Ge substituting for As (site 1 of 4) in InAl5P2As4 in P1 (1 in 8) was studied in DFT (r2SCAN), where its a equals 3.973 Å, its b-axis length equals 6.647 Å, its lattice parameter c equals 10.63 Å, its ⟨d_NN⟩ (dopant site, 4-fold coordination) equals 2.464 Å and its volume change per atom equals 0.357 %.
Pd9MnHf2 in #123 was studied in DFT (r2SCAN), where its a equals 3.959 Å and its lattice parameter c equals 11.88 Å.
In(Al) (4-fold site) in Al2Ca2O5 in #69 (1 in 8) was studied in DFT (r2SCAN), where its a equals 7.462 Å, its b-axis length equals 7.560 Å, its lattice parameter c equals 14.79 Å, its ⟨d_NN⟩ (dopant site, 4-fold coordination) equals 2.042 Å and its volume change per atom equals 1.912 %.
Within DFT (r2SCAN), Al substituting for Si (site 1 of 2) in Nb3WSi2C6 in P3m1 (1 in 6) is found to have an a of 3.257 Å, a lattice parameter c of 16.72 Å, a ⟨d_NN⟩ (dopant site, 4-fold coordination) of 2.080 Å and a volume change per atom of 0.713 %.
In8Se7S in P3m1 was studied in r2SCAN+D3(BJ), where its a equals 4.005 Å and its lattice parameter c equals 33.58 Å.
MoNb2ZrS8 in #156 was studied in r2SCAN+rVV10, where its a equals 3.355 Å and its lattice parameter c equals 24.69 Å.
Within DFT (r2SCAN), Fe3ZrGe2 in #194 is found to have an a of 4.000 Å and a lattice parameter c of 12.62 Å.
CoRh4V4 in #139 was studied in DFT (r2SCAN), where its a equals 8.039 Å, its lattice parameter c equals 3.647 Å, its mass density equals 9.501 g/cm3, its mean nearest-neighbour distance equals 2.572 Å and its shortest interatomic distance equals 2.570 Å.
NiAgSe3 in C2/m was studied in DFT (r2SCAN), where its a equals 6.707 Å, its b-axis length equals 11.69 Å, its lattice parameter c equals 5.840 Å, its mass density equals 6.689 g/cm3, its mean nearest-neighbour distance equals 2.454 Å and its conventional unit-cell parameter β equals 119.0 deg.
Li(Cu) in Ga2ZnCuLa in #119 (1 in 5) was studied in DFT (r2SCAN), where its a equals 4.312 Å, its lattice parameter c equals 10.29 Å, its ⟨d_NN⟩ (dopant site, 4-fold coordination) equals 2.621 Å and its volume change per atom equals 1.101 %.
Within DFT (r2SCAN), Ga4RhIr2Ba in #166 is found to have an a of 4.237 Å and a lattice parameter c of 28.87 Å.
Y3PdZn3Si2 in P-62m was studied in DFT (r2SCAN), where its a equals 6.864 Å, its lattice parameter c equals 4.229 Å, its mass density equals 6.019 g/cm3, its mean nearest-neighbour distance equals 2.727 Å and its shortest interatomic distance equals 2.663 Å.
MgCdZnS3 in Cm was studied in DFT (r2SCAN), where its a equals 13.23 Å, its b-axis length equals 3.973 Å, its lattice parameter c equals 5.657 Å and its conventional unit-cell parameter β equals 115.3 deg.
Within DFT (PBEsol), a film with its surfaces parallel to the (110) planes of AuPt2Hf (about 12 Å thick) is found to have an a of 4.871 Å, a b-axis length of 5.657 Å, a mean nearest-neighbour distance of 2.740 Å and an out-of-plane distance between the outermost atoms of 10.03 Å.
Within DFT (PBEsol), CdSbO3 in #146 is found to have an a of 5.665 Å and a lattice parameter c of 14.57 Å.
Within hybrid DFT (HSE06), H(O) (3-fold site) in WZnO4 in #13 (1 in 16) is found to have an a of 4.695 Å, a b-axis length of 5.764 Å, a lattice parameter c of 4.932 Å, a ⟨d_NN⟩ (dopant site, 3-fold coordination) of 2.072 Å and a volume change per atom of 0.604 %.
Within DFT (PBEsol), a (100) film of Ba2OHI (about 12 Å thick (on the ordered crystal's own axes)) is found to have an a of 4.295 Å, a b-axis length of 10.50 Å and an out-of-plane distance between the outermost atoms of 9.840 Å.
La7Rh3 in P63mc was studied in DFT (r2SCAN), where its a equals 10.10 Å and its lattice parameter c equals 6.649 Å. Experiment gives it a = 10.203, c = 6.505 Å (polycrystal, 295 K, powder X-ray diffraction).
Zr(Hf) in Hf6NO in #163 (8.33% Zr) was studied in DFT (r2SCAN), where its a equals 5.570 Å, its lattice parameter c equals 10.31 Å, its ⟨d_NN⟩ (dopant site, 2-fold coordination) equals 2.268 Å and its volume change per atom equals 0.434 %.
Sn(Ga) in GaPd4La in #65 (12.5% Sn) was studied in DFT (r2SCAN), where its a equals 5.608 Å, its b-axis length equals 8.789 Å, its lattice parameter c equals 4.458 Å, its ⟨d_NN⟩ (dopant site, 8-fold coordination) equals 2.690 Å and its volume change per atom equals 0.926 %.
Within DFT (r2SCAN), ScVPd14 in P4/mmm is found to have an a of 5.518 Å and a lattice parameter c of 7.886 Å.
Within DFT (r2SCAN), Co(Ni) in InNiZrSe3 in #63 (1 in 6) (remark: doubtful: the cells may differ in a second way, such as a distortion that only some of them made, so their differences needn't come from the stated change) is found to have an a of 3.768 Å, a b-axis length of 14.47 Å, a lattice parameter c of 10.12 Å and a volume change per atom of 3.157 %.
Pt2RhMg3 in #164 was studied in DFT (r2SCAN), where its a equals 4.404 Å, its lattice parameter c equals 10.78 Å, its mass density equals 10.38 g/cm3, its mean nearest-neighbour distance equals 2.680 Å and its shortest interatomic distance equals 2.669 Å.
Se(O) (site 1 of 2) in Rh4BaO8 in #166 (1 in 16) was studied in DFT (r2SCAN), where its a equals 6.159 Å, its lattice parameter c equals 18.23 Å, its ⟨d_NN⟩ (dopant site, 3-fold coordination) equals 2.450 Å and its volume change per atom equals 0.613 %.